Compound  Space group  Case  experiment  Functional  Result
orthorhombic silicon(IV) sulfide  #72  -  volume = 24.65 Å³/atom (diffraction)  PET-MAD-S 1.6+D3(BJ) (machine-learned potential)  V/N 24.6 A^3/atom
W5Mo2  Fmmm  +1.5% biaxial strain in the (100) plane  -  EAM (force field)  energy relative to the unstrained structure 11.96 meV/atom; avg. in-plane stress (+ = tension) 7.942 GPa
Ta₂VC₃  #71  +2.4% biaxial strain in the (100) plane, other dimensions held  -  rVV10  density of states within about 0.2 eV of the Fermi energy 0.465 states/eV per atom
β-tetrabromosilane  -  +1% biaxial strain in the (100) plane  unstrained SiBr4 (P21/c): volume = 33.91 Å³/atom (147 K, diffraction)  PET-MAD-S 1.6+D3(BJ) (machine-learned potential)  V/N 33.7 A^3/atom